Compound	Space group	Case	Functional	Remark	Computed VBM–CBM gap [eV]	observed
In3Ga3Sb2As4	Cm	-	DFT-LDA	doubtful: the gap is so narrow that the bands may be crossed or inverted	0.0	-
Fe₃Ge	Pm3̄m	-	DFT (PBE)	-	0.0	-
cadmium selenide	-	thin (110)-oriented layer, thickness: approx. 13 Å	HSE06@PBE	-	1.8	-
(010) iron arsenic sulfide surface	P2₁/c	11.2 Å slab	r2SCAN meta-GGA	doubtful	0.2	bulk FeAsS (P21/c): band gap 0.78 eV
Sc2AlIn3N6	C2/m	-	DFT (PBE)	-	2.2	-
Sn₂Hf₄SiGeO₁₆	Pmmm	-	HSE06 hybrid DFT	-	3.5	-
(112̄0) tantalum phosphide surface	P6̄m2	11.5 Å slab	WC	-	0.0	bulk TaP (I41md): band gap 0 eV (metallic, no gap)
lead bromide	P6₃mc	2D sheet, N = 3 layers	GLLB-SC	-	4.7	bulk PbBr2 (Pnma): band gap 4.1 eV (8 K, two-photon excitation spectroscopy)
SrRbCO₃F	P6̄m2	-	HSE06 hybrid DFT	-	6.0	-
YScNb2O8	P2	-	DFT (PBE)	-	3.3	-
(110) TlMoCs₂F₆ surface	Fm3̄m	13.5 Å slab	HSE06@PBE	-	2.4	-
zinc-blende HgSe	F-43m	-	PBEsol0	-	0.8	band gap 0.0 eV (zero-gap material)
rock-salt ThN	Fm-3m	(001) surface, 7.7 Å film	r²SCAN+rVV10	-	0.0	-
AgCuI2	P21/m	-	HSEsol	-	2.2	-
(100) AgThPO surface	P4/nmm	9.9 Å slab	r2SCAN meta-GGA	doubtful: the gap is so narrow that the bands may be crossed or inverted	0.1	-
rock salt silver bromide	Fm3̄m	-	LDA (VWN)	-	0.4	band gap 2.5 eV (powder, UV-vis diffuse reflectance)
HfO2	Pca21	(100) surface, 7.9 Å film	PW91	doubtful: the cells may differ in a second way, such as a distortion that only some of them made, so their differences needn't come from the stated change	4.0	bulk HfO2 (phase not stated): band gap 6.0 eV
ZrSe2	Pca21	(100) surface, 13.3 Å film	HSE06@PBE	-	1.7	bulk ZrSe2 (P-3m1): band gap 1.12 eV (single crystal, optical absorption)
Zr₄S₄TeSe₃	-	2D sheet	revPBE	-	0.4	-
GeSiO4	Pmn21	(100) surface, 8.3 Å film	HSE06@PBE	-	2.9	-
epsilon-iron monosilicide	P2₁3	-	HSE06 hybrid DFT	doubtful: the step to a band edge, which was taken from another method's bands, may not hold here	1.4	band gap 0.06 eV (electrical transport)
Al₂GaInO₆	Cm	-	HSE06 hybrid DFT	-	3.9	-
2H-WSSe	-	2D sheet, number of layers: 1	HSE06 hybrid DFT	-	2.2	WSSe (P3m1): optical gap 1.9 eV (film, 1 layer, 0 K, photoluminescence)
scandium oxide	R3̄	-	HSEsol	-	5.9	Sc2O3 (cubic, Ia-3): band gap 6.0 eV